Calculated properties

Q: What does PBEsol+DMFT at 600 K give for monoclinic FeI₂ in C2/m, monoclinic (double counting: following, kelvin: 600)?
A: The magnetic ions' share of the states at the poorer edge of that gap is 77 %.

Task: estimate the r2SCAN meta-GGA result for monoclinic Ba₂B₅O₉Cl in C2, monoclinic.
Answer: formation energy -2.9 eV/atom

Task: estimate the r2SCAN+rVV10 result for NiZr2S4 in Cm.
Answer: density 4.60 g/cm³, energy above competing phases -21 meV/atom and cohesive energy 5.75 eV/atom

Q: What does GGA-PBE give for TaMo2N3 in P-6m2?
A: The volume is 10 Å³/atom.

Task: estimate the r2SCAN+rVV10 result for Bi2HgSe4 in C2/m.
Answer: volume 31 Å³/atom

Task: estimate the GGA-PBE result for tetragonal Nb₄Ru in I4/m, tetragonal.
Answer: bulk modulus 197 GPa

Q: What does r2SCAN meta-GGA give for orthorhombic LiGaH₄ in Pmn2₁, orthorhombic?
A: The net magnetic moment is 0.0 μB/atom.

Task: estimate the the free ion's multiplets result for trigonal Eu₂MgPBr₃ in P-3m1, trigonal.
Answer: free f ion's effective moment at 300 K 7.9 μB

Q: What does r2SCAN meta-GGA give for hexagonal Sc₂Mn₃Rh in P6₃/mmc, hexagonal?
A: The gain of a non-collinear order over the lowest collinear one is 0.0 meV per magnetic atom, the gain of a non-collinear order with the crystal held is 0.0 meV per magnetic atom, the gain of a non-coplanar order over the lowest flat or collinear one is 0.0 meV per magnetic atom, the gain of the lowest order found, collinear or not, over the try's own is 0.0 meV per magnetic atom, the net moment per magnetic atom with spins free to turn is 0.82 μB and the magnetisation with spins free to turn is 0.29 T.

Q: What does GGA-PBE give for Ta3Os in Fm-3m?
A: The net magnetic moment is 0.0 μB/atom.

Task: estimate the GGA-PBE result for L10 NbIr.
Answer: density 14.74 g/cm³, energy above competing phases -11 meV/atom, cohesive energy 7.70 eV/atom and states at Fermi level 0.82 per eV per atom
When it is measured, the density is 15.2 g/cm³ (L1_0).

Q: What does r2SCAN meta-GGA give for orthorhombic CaSi₂CN₂ in Cmc2₁, orthorhombic?
A: The formation energy is -1.0 eV/atom.

Q: What does r2SCAN meta-GGA give for vacancy-ordered double perovskite Cs₂ZrCl₆?
A: The net magnetic moment is 0.0 μB/atom.

Q: What does r2SCAN meta-GGA give for monoclinic NaBe₂(BO₃)F₂ in P2₁, monoclinic?
A: The net magnetic moment is 0.0 μB/atom.

Q: What does r2SCAN meta-GGA give for cubic Zn(CN)₂ in P-43m, cubic?
A: The theoretical band gap is 6.4 eV.

Q: What does r2SCAN meta-GGA give for AcCu3Mn4O12 in Im-3?
A: The largest atomic moment is 2.75 μB, the magnetisation is 0.59 T, the size of the spin polarisation at Fermi level is 100 % and the lead of parallel spins over the best other order is 41 meV per magnetic atom.

Q: What does r2SCAN+U give for MnU2O6 in C2/m?
A: The density is 9.21 g/cm³.

Q: What does r2SCAN+U give for rutile FeF₂?
A: The largest atomic moment is 3.45 μB, the magnetisation is 0.00 T and the lead of parallel spins over the best other order is -19 meV per magnetic atom.
As measured, it has an ordered moment of 4 μB (for Fe, 23 K). As measured, FeF2 (amorphous) has a saturation moment per atom of 1.3 μB (film, approximate; saturated at high field, below 21 K, magnetization).

Q: What does r2SCAN+rVV10 give for orthorhombic K₄Ra₂SnAs₄ in Pna2₁, orthorhombic?
A: The volume is 36 Å³/atom.

Q: What does r2SCAN+U give for Cs3NiAlO5 in Cmcm?
A: The density is 4.14 g/cm³ and the energy above competing phases is 117 meV/atom.

Task: estimate the r2SCAN+rVV10 result for trigonal Be₂ScAlTe₅ in P3m1, trigonal.
Answer: net magnetic moment 0.0 μB/atom

Q: What does GGA-PBE give for Li4BeO3 in P-1?
A: The volume is 8 Å³/atom.

Task: estimate the PBE0 result for N2S3O in P1.
Answer: band gap by PBE0 3.34 eV

Q: What does r2SCAN meta-GGA give for Chevrel-phase Mo₃Se₄?
A: The volume is 22 Å³/atom.
As measured, it has a volume of 21.06 Å³/atom (diffraction).